Crystal  Symmetry  System  Method  Remark  Result  measured
BaTa2S4  P212121, No. 19  -  DFT-HSE06  -  computed minimum direct energy gap 1.17 eV; computed E_gap with SO coupling 0.96 eV  -
rhombohedral perovskite lanthanum aluminum oxide  -  -  DFT-r2SCAN  without LO-TO splitting  ω_max(Γ) 767 cm⁻¹  -
CsKTeS2  Cmc21, No. 36  -  r²SCAN+rVV10  -  net magnetic moment μ 0.00 μB per atom  -
Na2BaMgP  P4/nmm, No. 129  -  r²SCAN+rVV10  -  net magnetic moment μ 0.00 μB per atom  -
LiNiSb  P63/mmc, No. 194  -  DFT-PBEsol  -  net magnetic moment μ 0.00 μB per atom  -
Na2HgO2  I4/mmm, No. 139  -  DFT-r2SCAN  -  crystal density 6.10 g/cm³; decomposition energy (negative if stable) -144 meV/atom  -
YRh2Zn3  Pmma, No. 51  -  DFT-PBEsol  -  crystal density 8.43 g/cm³; D(EF) 0.48 per eV per atom  -
LuBeAlC2  P3m1, No. 156  -  r²SCAN+rVV10  -  conduction-band density of states effective mass 1.95 m0; minimum directional electron effective mass 0.27 m0; effective electron mass mn* in the direction of largest mass 4.93 m0; splitting between the lowest and next conduction bands at the conduction band minimum 4.63 eV; hole density-of-states effective mass 1.11 m0; hole effective mass in the lightest direction 0.51 m0  -
HgNbO3  I4122  -  r²SCAN with independent particles and HSE06's gap, at 589 nm  -  double refraction at 589 nm (if that is longer than the direct-gap wavelength) 0.211; index of refraction at λ = 589 nm (if hν is below the direct bandgap) 2.48  -
CuAlSi2As4  I-4, No. 82  -  a calculation of effective masses (r²SCAN on HSE06's structure, without spin-orbit coupling)  -  average hole effective mass 0.42 m0; conduction-band density of states effective mass 0.64 m0; minimum directional electron effective mass 0.32 m0; effective electron mass mn* in the direction of largest mass 0.62 m0; splitting between the lowest and next conduction bands at the conduction band minimum 0.31 eV; hole density-of-states effective mass 0.66 m0  -
CrSiP  C2/m  -  DFT-r2SCAN  -  formation energy from the elements -0.21 eV/atom  -
SrCuGe3  I4mm, No. 107  -  phonons alone in PBEsol, at 300 K  -  electron mean free path at 300 K 11.5 nm  -
elpasolite Cs2NaBiF6  Fm-3m  -  DFT-r2SCAN  -  mean atomic volume 19.2 Å^3/atom  volume = 19.40 Å³/atom (diffraction)
HoTa4C5  I4/m, No. 87  -  PBEsol, at 300 K with vibrations  -  atomic volume at 300 K with phonon contributions (PBEsol) 11.64 Å^3/atom  -
CaZn2N2  P-3m1, No. 164  -  DFT-r2SCAN  without LO-TO splitting  ω_max(Γ) 462 cm⁻¹  -
TaNbN2I2  Pmm2  -  r²SCAN+rVV10  -  width of the transparency window above the lowest plasmon 0.13 eV; bandwidth of hyperbolic dispersion 1.23 eV; metric chroma (C*) 17; lightness in CIE L*a*b* colour space 64; a* (+ red, − green) 15; b* 8  -
SrAg2Tl  Pmma, No. 51  -  linear response in PBEsol  -  electron-phonon mass enhancement parameter λ 0.36  -
Zn4BeO5  I-4, No. 82  -  DFT-r2SCAN  -  net magnetic moment μ 0.00 μB per atom  -
YCdIn2  P4/mmm, No. 123  -  DFT-r2SCAN  -  lowest principal value of ρe-ph at 300 K from the r2SCAN functional 10.91 μΩ cm; ratio of the largest to the smallest principal resistivity calculated with r2SCAN 1.09; phonon-limited resistivity at 77 K from the Ziman formula (r2SCAN) 2.28 μΩ cm; temperature coefficient of the phonon-limited resistivity at 300 K in r2SCAN 0.347 % per K; Drude relaxation time at 300 K 14.8 fs; ħω_p (r²SCAN) 5.35 eV  -
LiCuS4  P21/c, No. 14  -  DFT-r2SCAN  -  crystal density 3.26 g/cm³; decomposition energy (negative if stable) 71 meV/atom; cohesion energy 3.29 eV/atom; D(EF) 0.63 per eV per atom  -
Zr3Cd  I4/mmm, No. 139  no spin  DFT-r2SCAN  -  formation energy from the elements -0.08 eV/atom  -
Li5BiO5  C2/m, No. 12  -  DD-r²SCANH with spin-orbit coupling  -  difference between the lowest direct and fundamental band gaps (E_dir − Eg) in DD-r2SCANH 0.61 eV  -
beta-LiSn  I41/amd, No. 141  -  DFT-r2SCAN  -  bandwidth of hyperbolic dispersion 0.00 eV; metric chroma (C*) 4; lightness in CIE L*a*b* colour space 82; a* (+ red, − green) -1; b* -4; lowest principal plasma energy 4.82 eV  -
Ce5Sm2O13  R3m, No. 160  -  DFT-r2SCAN  -  εs 24.3  -
Pa5SnSb3  P63/mcm, No. 193  -  r²SCAN+rVV10  -  decomposition energy (negative if stable) -10 meV/atom  -
Zn3F7  Cmmm, No. 65  -  r²SCAN+rVV10  -  formation energy from the elements -2.27 eV/atom  -
Cs2PdI2Cl4  I4/mmm  -  DFT-HSE06  -  computed E_gap 1.68 eV  -
NiGeSi2  P-3m1, No. 164  -  r²SCAN+rVV10  -  formation energy from the elements -0.25 eV/atom  -
Rb5Bi4  C2/m, No. 12  -  r²SCAN+rVV10  -  width of the transparency window above the lowest plasmon 0.40 eV; bandwidth of hyperbolic dispersion 0.15 eV; metric chroma (C*) 8; lightness in CIE L*a*b* colour space 58; a* (+ red, − green) 2; b* -8  -
MgCl2  Pnma  -  DFT-r2SCAN  -  computed minimum direct energy gap 6.11 eV  MgCl2 (R-3m): band gap = 9.2 eV
LaTaF8  P-42m, No. 111  -  DD-r²SCANH with spin-orbit coupling  -  difference between the lowest direct and fundamental band gaps (E_dir − Eg) in DD-r2SCANH 0.00 eV  -
trilithium vanadate  Pmn21, No. 31  -  r²SCAN+rVV10  -  formation energy from the elements -2.58 eV/atom  -